Calculated properties

crystal & space group & system & lab value & method & remark & result \\
\hline
orthorhombic zirconium germanide (ZrGe) & Cmcm & - & - & DFT-r2SCAN & - & energy of formation -0.87 eV per atom \\
W2CGe & R3m & - & - & DFT-PBEsol & - & density of states within about 0.2 eV of the Fermi level 0.524 states/eV per atom; mean Fermi velocity 5.217 10⁵ m/s; shear modulus (Hill average) 72.90 GPa; Young's modulus (Hill average) 199.1 GPa; elastic constant C11 334.8 GPa; elastic constant C12 175.7 GPa \\
orthorhombic V-Mo compound VMo3 & Immm & - & - & PET-MAD-S 1.6 (machine-learned potential) & without LO-TO splitting & top optical phonon 250 cm⁻¹ \\
NiAs-type ScTe & - & +1.5% [11-20] uniaxial strain & - & DFT (LDA) & - & volume 24.1 Å³ per atom \\
InCdVBr6 & P312 & - & - & DFT-PBEsol & - & bulk modulus 18 GPa \\
orthorhombic silver iodide (AgI) & Cmme & - & AgI (P6mm): volume = 34.45 Å³/atom (diffraction) & r2SCAN+D3(BJ) & - & volume 34.9 Å³ per atom \\
tetragonal Mo-Pt-Ni compound MoPtNi2 & I4/mmm & - & - & SevenNet-0 (machine-learned potential) & doubtful: it relaxed to a cell whose proportions differ from the given one's by over 8% & elastic Debye temperature 296.0 K \\
MgLa2Y & P4mm & - & - & MACE-MPA-0 (machine-learned potential) & - & shear modulus (Hill average) 17.99 GPa; Young's modulus (Hill average) 45.50 GPa; elastic constant C11 53.83 GPa; elastic constant C12 14.35 GPa; elastic constant C13 28.87 GPa; elastic constant C33 37.94 GPa \\